DFT results

[HSE06+D3] orthorhombic C₅BCl₂MnO₅ in Fdd2, at p = 1 GPa: average volume per atom = 16 Å³/atom [observed: C5BCl2MnO5 (Fdd2) at ambient pressure: volume 17.30 Å³/atom (173 K, diffraction)]
[DFT-r2SCAN] orthorhombic Li₃BrI₂ in Imm2: average volume per atom = 30 Å³/atom
[DFT-r2SCAN] orthorhombic Nb₁₁W in Immm: average volume per atom = 18 Å³/atom
[DFT-r2SCAN] triclinic CaGe₂O₅: average volume per atom = 11 Å³/atom [observed: volume 11.35 Å³/atom (diffraction)]
[rVV10] monoclinic MoS₂ in C2/m: average volume per atom = 19 Å³/atom [observed: MoS2 (R3m): volume 17.73 Å³/atom (diffraction)]
[DFT-HSE06] hexagonal PbZnSSe in P6₃mc: average volume per atom = 29 Å³/atom
[N12] cubic ZnGa₂Se₄ in Fd3̄m, -1.5% [110] uniaxial strain: average volume per atom = 21 Å³/atom
[DFT (LDA)] monoclinic MoSnS₂Se₂ in C2/m: average volume per atom = 21 Å³/atom
[GFN1-xTB (tight binding)] Bi3SbSeTe5 in R3m, +3% biaxial strain in the (0001) plane: average volume per atom = 30 Å³/atom
[PET-OMat-S (machine-learned potential)] Mg2Cd4Se5S in P1: average volume per atom = 28 Å³/atom
[DFT-r2SCAN] hexagonal Ta₄SnC₂Se in P6̄m2, -1.5% [11̄00] uniaxial strain: average volume per atom = 15 Å³/atom
[DFT-HSE06] monoclinic Sn₃STe₂ in Cm: average volume per atom = 30 Å³/atom